{"compound": "RbHgTlCl6", "space_group": "P312", "system": "on the lattice of CsHgTlCl6", "method": "HSE12s", "calculated Eg [eV]": 3.46}
{"compound": "Ba6Se4S", "space_group": "C2/m", "system": "+1% biaxial strain in the (100) plane", "method": "DFT (r2SCAN)", "length of lattice vector a [angstrom]": 8.048, "lattice constant b [angstrom]": 14.11, "c [angstrom]": 8.179, "mass density [g/cc]": 4.460, "average nearest-neighbor distance [angstrom]": 3.272, "min. S–1NN distance [angstrom]": 3.225}
{"compound": "AlGaP2Te4Se4", "space_group": "P1", "system": "-0.5% uniaxial strain along [100]", "method": "HISS", "calculated Eg [eV]": 1.72}
{"compound": "ZrNiSi", "space_group": "P63mc", "method": "DFT (PBEsol)", "volume [Å3/atom]": 14.9}
{"compound": "In8AlGaAs10", "space_group": "Cm", "system": "+2% uniaxial strain along [010], other dimensions held", "method": "DFT (r2SCAN)", "E_strained − E_unstrained [meV per atom]": 3.602, "uniaxial tensile stress (negative in compression) [GPa]": 2.106}
{"compound": "Cs2PtF6", "space_group": "P-3m1", "system": "+1.5% shear strain between [1-100] and [11-20]", "method": "DFT (PBEsol)", "E_strained − E_unstrained [meV per atom]": 0.381, "shear stress [GPa]": 0.210}
{"compound": "TaFeTe2", "space_group": "P3m1", "system": "spins up-up-down", "method": "DFT (LDA)", "remark": "doubtful: it includes the strain energy of another functional's geometry", "ΔE vs. the FM-start solution [meV per Fe atom]": -2.911}
{"compound": "NbW3Ni4Ge4", "space_group": "Pm", "system": "+0.75% biaxial strain in the (001) plane", "method": "DFT (r2SCAN)", "near-Fermi-level density of states (DOS, window half-width ≈ 0.4 eV) [states/eV per atom]": 0.434, "E_strained − E_unstrained [meV per atom]": 1.642, "average in-plane stress (σxx + σyy)/2 (tensile > 0) [GPa]": 2.532}
{"compound": "Fe6In2N", "space_group": "Fm-3m", "method": "MACE-MPA-0 (machine-learned potential)", "B0 [GPa]": 161}
{"compound": "Ce2O2Cl5", "space_group": "Cmmm", "method": "MACE-MPA-0 (machine-learned potential)", "G_Hill [GPa]": 13.94, "polycrystalline Young's modulus (Hill) [GPa]": 35.70, "ν_VRH": 0.280, "longitudinal sound velocity vl (polycrystalline) [km/s]": 3.795, "polycrystalline shear wave velocity [km/s]": 2.097, "ΘD (elastic) [K]": 227.8}
{"compound": "GeSeS", "space_group": "P2/m", "method": "MACE-MPA-0 (machine-learned potential)", "formation enthalpy [eV per atom]": -0.06}
{"compound": "VNi5", "space_group": "Cmmm", "method": "DFT (r2SCAN)", "length of lattice vector a [angstrom]": 3.503, "lattice constant b [angstrom]": 10.41, "c [angstrom]": 3.533, "mass density [g/cc]": 8.881, "average nearest-neighbor distance [angstrom]": 2.448, "min. Ni–1NN distance [angstrom]": 2.440}
{"compound": "Na2SrSnSe4", "space_group": "I-42m", "method": "evGW@r²SCAN", "calculated Eg [eV]": 3.80}
{"compound": "RbScSSe", "space_group": "R3m", "system": "on the lattice of KScSSe", "method": "DD-PBE0", "calculated lowest direct band-gap energy E_dir [eV]": 3.335}
{"compound": "Rb6O2ClBr", "space_group": "Cmmm", "method": "DFT (PBEsol)", "volume [Å3/atom]": 31.3}
{"compound": "WAu5", "space_group": "Cmmm", "method": "hybrid DFT (HSE06)", "near-Fermi-level density of states (DOS, window half-width ≈ 0.2 eV) [states/eV per atom]": 0.454}
{"compound": "C32H22CuN8O4S4", "space_group": "P1", "method": "PBEsol+D3(BJ)", "remark": "doubtful: the gap is so narrow that the bands may be inverted", "electron band mass [m_e]": 2.84}
{"compound": "HfMnCrO6", "space_group": "P312", "system": "on the lattice of TiMnCrO6", "method": "DFT (PBEsol)", "magnetic moment [μB per atom]": 0.56}
{"compound": "Si3Ge7", "space_group": "I-4m2", "system": "+0.8% uniaxial strain along [100]", "method": "Tersoff (force field)", "E_strained − E_unstrained [meV per atom]": 0.621, "uniaxial tensile stress (negative in compression) [GPa]": 1.136}
{"compound": "LaAuGe", "space_group": "P63/mmc", "method": "MACE-MPA-0 (machine-learned potential)", "volume [Å3/atom]": 24.6, "experiment": "LaAuGe (P63mc): volume 23.45 Å³/atom (diffraction)"}
{"compound": "VHg5Ag2", "space_group": "I4/mmm", "method": "PBEsol+DMFT", "maximum long-time d-shell magnetic moment in the paramagnetic phase [μ_B]": 3.820, "largest equal-time local magnetic moment of any d shell [μ_B]": 3.959}
{"compound": "B1 scandium monophosphide", "method": "DFT (PBEsol)", "G_Hill [GPa]": 66.55, "polycrystalline Young's modulus (Hill) [GPa]": 164.7, "second-order elastic constant C11 [GPa]": 242.5, "second-order elastic constant C12 [GPa]": 35.48, "second-order elastic constant C44 [GPa]": 49.14, "ν_VRH": 0.237}
{"compound": "Mg2RhAl3", "space_group": "R-3m", "system": "at 20 GPa", "method": "DFT (r2SCAN)", "calculated Eg [eV]": 0.00}
{"compound": "CoAsO4", "space_group": "Pnc2", "method": "DFT (PBEsol)", "remark": "doubtful: the gap is so narrow that the bands may be inverted", "electron band mass [m_e]": 1.22}